First-principles data

Within r2SCAN+rVV10, In₂S₂Te (No. 109) is found to have a hydrostatic piezoelectric coefficient dh of 1.2 pC/N, an algebraically smallest principal piezoelectric strain constant under a polar-axis field of -4.8 pC/N, a largest shear component of the piezoelectric tensor dij of 11.9 pC/N and a k²_max (thickness-shear mode) of 2.9 %.
Within r2SCAN+rVV10, Pd2GaSe (P21/m) (no spin) is found to have a volumetric mass density of 8.83 g/cm3, a cohesive energy per atom of 4.08 eV atom⁻¹ and a total DOS at the Fermi energy of 0.483 per eV per atom.
PdSbZr (No. 62) was studied in DFT (PBEsol), where its K0 equals 146 GPa.
Er5CuS4 (I4/m) was studied in r2SCAN+rVV10, where its K0 equals 97 GPa.
Within r2SCAN+rVV10, for the best-conducting or the mean polarisation, BaSn2Bi (P4/mmm) is found to have a lowest plasmon energy ħω_p (highest-conductivity or averaged polarization) of 11.14 eV.
Within HSEsol, Na2CdSnS4 (I-4) is found to have an average volume per atom of 26.1 Å3/atom.
Cu₂S₄SiZn (No. 31) (temperature: 300, bands: hse06, doping: 19) was studied in r2SCAN's bands fitted to HSE06's (with spin-orbit coupling), where its signed HSE06+SOC energy gap of the underlying bands (negative = overlap) equals 2.67 eV.
clinopyroxene MgGeO3 (C2/c) was studied in AMSET without the carriers' screening of phonons (r2SCAN's bands fitted to HSE06's, with spin-orbit coupling), where its polar optical phonon (POP) fraction of intrinsic electron scattering at 900 K equals 99 %, its AMSET peak σS² along the most favourable axis divided by σS² along the least favourable axis at equal n-type doping and 900 K equals 1.2, its AMSET-calculated best-axis power factor (PF) at 900 K, maximized over electron concentration equals 2.4 μW/(cm K²), its AMSET n-type conductivity at 900 K for n = 10¹⁹ cm⁻³ equals 15 S/cm and its μn from AMSET at 900 K and 10¹⁹ electrons/cm³ equals 9 cm²/(V s).
Within r2SCAN meta-GGA, Al₄PrRu (001) (No. 51) is found to have a surface energy per unit area of 1.24 J/m².
Within r2SCAN meta-GGA, Zn2(PO4)(OH) (P-1) is found to have an average volume per atom of 10.8 Å3/atom. Experimentally, Zn2(PO4)(OH) (P-1) has a volume of 10.82 Å³/atom (diffraction).
Sr2CoO4 (I4/mmm) was studied in r2SCAN meta-GGA, where its solar absorption efficiency of a flat surface equals 64 %, its visible light transmittance of a film 10 nm thick equals 69 %, its localised surface plasmon Q factor (−ε1/ε2) for 633 nm light equals 0.00, its R(633 nm) equals 35 %, its average interband ε2 from 800 to 2500 nm equals 4.4 and its mean absorption cross section per unit volume of a small sphere in water at wavelengths from 700 to 1350 nm equals 13.2 μm² per μm³.
Within the free ion's multiplets, PrIr3B2 (P6/mmm) is found to have a 300 K effective moment of the f-block ion in the free-ion limit of 3.6 μB.
O₄Ti₂V (No. 43) was studied in r2SCAN+DMFT at 600 K with no U on the anions (remark: as a metal, which may be false), where its DMFT optical spectral weight below 0.5 eV relative to band theory equals 74 %, its visible light transmittance of a 10 nm metal film (DMFT) equals 70 %, its solar absorptance αs of the smooth metallic surface (DMFT) equals 58 %, its α(633 nm) from DMFT equals 34.9 per μm, its R(633 nm) from DMFT equals 38 % and its Eg (paramagnetic, DMFT optics) equals 0.0 eV.
Within HSE06 hybrid DFT, C₃InNSi₃ (No. 6) is found to have a theoretical energy band gap of 3.17 eV.
B₄Bi₂Cu₅O₁₄ (No. 2) was studied in Boltzmann equation in r2SCAN+U (remark: without scattering by spins), where its κL,max/κL,min (r2SCAN+U, 300 K) equals 1.92, its lattice thermal conductivity along the least conductive direction at 300 K (r2SCAN+U) equals 1.27 W/(m·K) and its orientation-averaged phonon thermal conductivity at T = 300 K from r²SCAN+U Boltzmann transport calculations equals 1.82 W/(m·K).
Ti5TaN6 (C2/m) was studied in linear response in r2SCAN, where its dimensionless e-ph coupling constant equals 0.99.